Simulation summary

compound, symmetry, case, method, remark, result, lab value
Ag3 Ga1 Sn4 Sr2, No. 115, -, r2SCAN meta-GGA, doubtful, density of electronic states g(E) within roughly 0.4 eV on either side of the Fermi level 0.263 states/eV per atom, -
Ge3 Ir4 La2 Ni1, No. 115, "substitutional Pt on the Ir site (site 2 of 3), substitution level 1/12", DFT (PBEsol), -, ΔE_sub -0.31 eV, -
Ba1 Pb3, No. 166, -, r2SCAN meta-GGA, -, a-axis length 7.420 Å; c-axis lattice parameter 25.80 Å; D_calc 9.220 g/cm³; mean NN distance 3.384 Å; separation of the closest pair of atoms 3.189 Å, "a = 7.291, c = 25.644 Å (diffraction), density = 9.62 g/cm³ (Mg3In type, single crystal, X-ray density, single-crystal X-ray diffraction)"
hexagonal La2O3, -, "(10-11) slab, 8.9 Å thin film", DFT-LDA, -, EA 1.28 eV, La2O3 (P-3m1): electron affinity = 1.9 eV